In the lab, unstrained BaTiO3 (P4mm) shows a band gap of 3.2 eV. According to GW (G₀W₀@PBE), BaTiO3 in Amm2 (+1.5% biaxial strain in the (001) plane) has a calculated energy band gap of 4.02 eV.

At the DFT-PBE level, CoPd2Ni3 in Amm2 (-3.6% biaxial strain in the (001) plane) shows a calculated energy band gap of 0.00 eV.

According to DFT (LDA), Ta3NbCN3 in Cm (at 12 GPa) has a calculated energy band gap of 0.00 eV.

At the GW (G₀W₀@PBE) level, orthorhombic Al1 As3 Ga1 In1 in #44 shows a calculated energy band gap of 0.97 eV.

At the DFT-HSE06 level, a sheet of HgGeTe2 (+2.4% biaxial strain in its plane) shows a calculated energy band gap of 0.56 eV.

According to AM05, AuSn2Sb2 in C2/c has a calculated energy band gap of 0.00 eV.

Experiment gives BiOBr (P4/nmm) a band gap of 2.64 eV (matlockite, indirect). According to GW (G₀W₀@LDA), tetragonal BiOBr has a calculated energy band gap of 3.22 eV.

As measured, Mo1 O5 Pb2 (C2/m) has a band gap of 4.25 eV (single crystal, optical absorption edge). At the DFT-PBEsol level, monoclinic Mo1 O5 Pb2 in #12 shows a calculated energy band gap of 2.68 eV.

At the DFT-HSE06 level, a sheet of Ge1 Se1 (+2% in-plane uniaxial strain perpendicular to the shortest lattice vector, other dimensions fixed) shows a calculated energy band gap of 1.37 eV.

At the PBE+D3(BJ) level, SnMoS4 in P-6m2 (+0.75% biaxial strain in the (0001) plane) (remark: doubtful: the gap is so narrow that the bands may be crossed or inverted) shows a calculated energy band gap of 0.08 eV.

At the DFT-PBEsol level, tetragonal Cu1 Ga1 S4 Zn2 in #121 (+0.75% [001] uniaxial strain) shows a calculated energy band gap of 1.30 eV.

According to GLLB-SC, monoclinic Al1 Ga1 In2 N4 in #8 has a calculated energy band gap of 1.44 eV.

At the HSE06@PBE level, AlB3Sb4 in P-43m (+4.5% shear strain between [001] and [110]) (remark: doubtful: the step to a band edge, which was taken from another method's bands, may not hold here) shows a calculated energy band gap of 0.00 eV.

At the DFT-PBE level, VNb2N3 in P-62m shows a calculated energy band gap of 0.00 eV.

At the DFT-PBEsol level, Co2CdZnO4 in Cm (remark: not the ground state) shows a calculated energy band gap of 0.00 eV.

In experiments on Sr2MgWO6 (I4/m), the optical gap is 3.6 eV (onset of absorption, approximate). At the TPSS level, cubic double perovskite Sr2MgWO6 shows a calculated energy band gap of 2.97 eV.